Computed values

1. O4PtZn2 [Cmmm, No. 65]: MACE-MPA-0 (machine-learned potential) volume 11.9 Å3/atom
2. GaNaO2 [I-42d, No. 122]: r2SCAN volume 12.9 Å3/atom [experiment: GaNaO2 (Pna21): volume 13.12 Å³/atom (diffraction)]
3. Ge3In4O14Si [P1, No. 1]: r2SCAN (remark: doubtful: the cell isn't fully relaxed) average electron effective mass 0.29 m0
4. Mg3InGe8 [R-3m]: PBEsol wavenumber of the lowest-lying optical phonon at the Brillouin zone centre (negative if imaginary) 35.96 cm⁻¹
5. AsBi4P [Cm, No. 8]: LDA formation enthalpy 0.13 eV atom⁻¹
6. hexagonal OZr, [0001], [1-100] shear strain component = +5.4%: HSE06 wavenumber of the lowest-lying optical phonon at the Brillouin zone centre (negative if imaginary) 191.8 cm⁻¹
7. Mo3S3Se2Te [P3m1, No. 156]: r2SCAN+rVV10 (remark: doubtful: it includes the strain energy of another functional's geometry) formation enthalpy -0.79 eV atom⁻¹
8. La2Y2TeSe3At4 [Cm]: rVV10 bulk modulus K 25 GPa
9. Mn2Ga2Ge [P-3m1]: PBEsol formation enthalpy -0.13 eV atom⁻¹
10. delafossite CoO2Pd [R-3m, No. 166], +0.8% isotropic strain within the (10-10) plane: r2SCAN D(E) averaged from about 0.2 eV below to about 0.2 eV above E_F 0.129 states/eV per atom, total energy per atom referenced to zero strain 1.908 meV per atom, average in-plane stress (σ_xx + σ_yy)/2 (tensile > 0) 3.782 GPa
11. Ge3PbC4 [P-6m2]: rev-vdW-DF2 elastic tensor component C44 5.59 GPa, ν_H 0.285
12. Ge2Ni3Pt3Si [P-62m, No. 189]: MACE-MPA-0 (machine-learned potential) formation enthalpy -0.46 eV atom⁻¹
13. CaScZn4 [Pmmm], -2% biaxial strain in the (001) plane: PBEsol (remark: without LO-TO splitting) ω_max(Γ) 251 cm⁻¹
14. BrFSn [C2/m, No. 12], at 2 GPa: rVV10 (remark: doubtful) cell parameter a 5.801 angstrom, cell length b 5.801 angstrom, volume change -6.309 %
15. TiSi4C5 [I-4], +3.6% biaxial strain in the (001) plane: r2SCAN cell parameter a 7.248 angstrom, unit-cell parameter c 4.297 angstrom, crystal density 3.240 g/cm³, average nearest-neighbor distance ⟨d_NN⟩ 1.925 angstrom, distance from carbon to the closest atom in its first coordination shell 1.908 angstrom, first-shell C bond distance (max.) 2.053 angstrom
16. GeO6Y2Zn [R-3, No. 148]: RS-DDH calculated minimum vertical band gap 6.131 eV